When D022 titanium trialuminide is calculated with PBEsol, the elastic tensor component C13 is 48.82 GPa, the elastic tensor component C33 is 227.2 GPa, the elastic tensor component C44 is 98.19 GPa, the Voigt-Reuss-Hill Poisson ratio ν_VRH is 0.176, the speed of sound (longitudinal, polycrystalline) is 8.261 km s⁻¹ and the polycrystalline transverse sound velocity is 5.180 km s⁻¹. When it is measured, the C13 is 45.5 GPa (tetragonal, single crystal), the C33 is 217.5 GPa (tetragonal, single crystal), the C44 is 92 GPa (tetragonal, single crystal) and the Poisson's ratio is 0.18.
We ran PET-OMat-S (machine-learned potential) on InBN2 [P-4m2] and found that its elastic tensor component C44 is 111.1 GPa, its Voigt-Reuss-Hill Poisson ratio ν_VRH is 0.275, its speed of sound (longitudinal, polycrystalline) is 7.360 km s⁻¹, its polycrystalline transverse sound velocity is 4.100 km s⁻¹ and its Debye temperature derived from elastic moduli is 626.7 K.
We ran PET-OMAD-S (machine-learned potential) on calcite LuBO3 [R-3c] and found that its bulk modulus B is 110 GPa.
When rock-salt ZrN [Fm-3m] (-2.25% biaxial strain in the (001) plane) is calculated with WC, the mean atomic volume is 11.5 Å^3/atom. In the lab, unstrained ZrN (Fm-3m) shows a volume of 11.99 Å³/atom (diffraction).